Calculated properties

1. Al₂Ca₃GeAs (space group #44): r²SCAN formation energy -0.69 eV/atom
2. Sr2CuWO6 (space group I4/m): r2SCAN+U (remark: without scattering by spins) lattice thermal conductivity along a at 300 K by the Boltzmann equation in r2SCAN+U 2.63 W/(m K), lattice thermal conductivity along b at 300 K by the Boltzmann equation in r2SCAN+U 2.63 W/(m K), lattice thermal conductivity along c at 300 K by the Boltzmann equation in r2SCAN+U 2.39 W/(m K), lattice thermal conductivity in its best direction at 300 K by the Boltzmann equation in r2SCAN+U 2.63 W/(m K), mean lattice thermal conductivity with one isotope of each element at 300 K by the Boltzmann equation in r2SCAN+U 2.56 W/(m K)
3. WTl₆O₁₂ (space group #148): HSE06 net magnetic moment 0.00 μB/atom
4. BaSb2O6 (space group P-31m), temperature: 300, mass of: Sb, mass: 180.9: Boltzmann equation in r2SCAN, with Sb's mass set to 180.9 share of the lattice thermal conductivity that is tunnelling between modes at 300 K by the Boltzmann equation in r2SCAN, with one element's mass changed 1.86 %, share of the heat-carrying phonons' scattering that is by four-phonon collisions at 300 K by the Boltzmann equation in r2SCAN, with one element's mass changed 6.7 %, free path beyond which half of the heat is carried at 300 K by the Boltzmann equation in r2SCAN, with one element's mass changed 31.8 nm, lattice thermal conductivity along a at 300 K by the Boltzmann equation in r2SCAN, with one element's mass changed 9.48 W/(m K), lattice thermal conductivity along b at 300 K by the Boltzmann equation in r2SCAN, with one element's mass changed 9.48 W/(m K), lattice thermal conductivity along c at 300 K by the Boltzmann equation in r2SCAN, with one element's mass changed 3.94 W/(m K)
5. HgAl2Te4 (space group I-4): HSE06 with spin-orbit coupling where it matters, at 300 K density-of-states mass of the holes in HSE06 0.48 mₑ
6. WHgO₄ (space group #13): r²SCAN volume 13.1 Å³/atom; vs observed: WHgO4 (C2/c): volume 13.47 Å³/atom (295 K, diffraction)
7. Hf₃Se₂ (space group #139): the Boltzmann equation for a metal (on r2SCAN's electron-phonon coupling, with PBEsol's spin-orbit correction) mean free path of electrons at 300 K in r2SCAN, with any correction for spin-orbit coupling 9.5 nm, phonon-limited resistivity at 300 K in r2SCAN, with any correction for spin-orbit coupling 29.40 μΩ cm, resistivity at 300 K of a square wire 8 nm wide in r2SCAN, with any correction for spin-orbit coupling 39.4 μΩ cm, Drude lifetime of the electrons at 300 K in r2SCAN, with any correction for spin-orbit coupling 13.5 fs, ratio of the highest to the lowest resistivity by direction 14.09, phonon-limited resistivity at 300 K along the best direction 20.29 μΩ cm
8. Y₄Te₇ (space group #12): r2SCAN+rVV10 volume 33.6 Å³/atom
9. CuCd2GaTe4 (space group I-42m): r2SCAN+rVV10 lattice thermal conductivity in its best direction at 300 K by the Boltzmann equation in r2SCAN 4.57 W/(m K)
10. Hf₃MgN₄ (space group #221): Ziman's formula (on r2SCAN's electron-phonon coupling, with PBEsol's spin-orbit correction) rise of the phonon-limited resistivity with temperature at 300 K in r2SCAN, with any correction for spin-orbit coupling 0.424 % per K
11. Zr₃O (space group #65): r²SCAN density 6.77 g/cm³, energy above competing phases -9 meV/atom, states at Fermi level 0.44 per eV per atom
12. Al₂Ba₃Ge₃ (space group #63): r2SCAN+rVV10 net magnetic moment 0.00 μB/atom